We ran rev-vdW-DF2 on TaS2 (tantalum(IV) sulfide) (#166) (under uniaxial strain of +1.2% in the [11-20] direction) and found that its volume per atom is 19.5 A^3/atom. Experimentally, unstrained TaS2 (Fmm2) has a volume of 35.06 Å³/atom (diffraction).
We ran r2SCAN on Ag3AuS6 (#1) and found that its ρ is 5.672 g/cm³, its average distance from each atom to its closest neighbor is 2.370 Å, its unit-cell edge length a is 5.062 Å, its unit cell dimension b is 6.276 Å, its c is 7.576 Å and its mean first-shell distance ⟨R⟩ for the S site is 2.401 Å.
We ran PBEsol on CoPtSi2 (#26) (remark: without LO-TO splitting) and found that its highest Γ-point phonon frequency is 439 cm-1.
We ran rVV10 on C7H6N4Se (P-1) (remark: doubtful) and found that its CBM effective mass is 4.52 m₀.
We ran PBEsol on ZnPb4Se4Te (#107) (remark: doubtful) and found that its direction-averaged hole mass mh (harmonic mean) is 0.332 m₀.
When SrRuFeO6 (P-31c) (-1.5% biaxial strain in the (0001) plane) is calculated with CHGNet 0.3.0 (machine-learned potential), the volume per atom is 13.6 A^3/atom.
When TiNbSe2Te2 (#12) is calculated with r²SCAN+D3(BJ), the formation energy from the elements is -0.83 eV per atom.
When NaMg2AlSeS3 (#8) (-1% (010) biaxial strain) is calculated with GLLB-SC (remark: doubtful), the direction-averaged hole mass mh (harmonic mean) is 1.972 m₀.
When ScBiO4 (#65) is calculated with HSE06, the longest O–X distance (X = first-shell neighbor) is 2.141 Å.
We ran HSE06 on Cu2MnSiSSe3 (Cm) and found that its highest spin moment of any atom is 4.472 μ_B.
When SmHO2 (#11) is calculated with r2SCAN, the volume per atom is 12.0 A^3/atom.
We ran MACE-MPA-0 (machine-learned potential) on Ba2Pd3 (R-3m) and found that its elastic modulus C44 is 14.03 GPa, its Poisson's ratio (Voigt–Reuss–Hill average) is 0.356, its polycrystalline P-wave velocity is 2.856 km s⁻¹, its transverse elastic wave velocity in the polycrystal is 1.350 km s⁻¹ and its Debye temperature from elastic constants is 145.2 K.
We ran r2SCAN on InScZnO4 (R3m) and found that its calculated band gap is 2.29 eV.
When brannerite-type zinc metavanadate (uniaxial strain ∥ [001]: +2%, transverse dimensions constant) is calculated with r2SCAN, the average distance from each atom to its closest neighbor is 1.752 Å, the shortest center-to-vertex distance in the O coordination polyhedron is 1.674 Å and the longest O–X distance (X = first-shell neighbor) is 1.847 Å.
We ran PBEsol on Mo4W5 (#12) and found that its calculated band gap is 0.00 eV.
We ran MS2 on Ga3AlBSb5 (#160) and found that its N(E) within ~0.2 eV of EF is 0.031 states/eV per atom.
When Ag2HfS2Se (#12) (under uniaxial strain of -1% in the [010] direction) is calculated with r2SCAN, the volume per atom is 22.7 A^3/atom.
We ran HSE06 on SrMg5Te6 (#12) (remark: doubtful: it includes the strain energy of another functional's geometry) and found that its formation energy from the elements is -1.10 eV per atom.
We ran rMS-RPBEl on LaScP2 (#166) and found that its volume per atom is 23.3 A^3/atom.
When NpCl3 (neptunium trichloride) (#176) (under uniaxial strain of +0.5% in the [0001] direction) is calculated with MS0, the total magnetic moment per atom is 1.00 Bohr magnetons per atom.
When InAl4PAs4 (#160) is calculated with HSE06, the calculated band gap is 1.51 eV.
We ran PBEsol on Al2CS (#166) and found that its N(E) within ~0.2 eV of EF is 0.050 states/eV per atom.
When MgV2ZrO6 (R3) (no spin) is calculated with HSE06, the calculated band gap is 0.27 eV.
When Zn3Al2S5Se (#146) is calculated with PET-OMat-S (machine-learned potential), the formation energy from the elements is -0.91 eV per atom.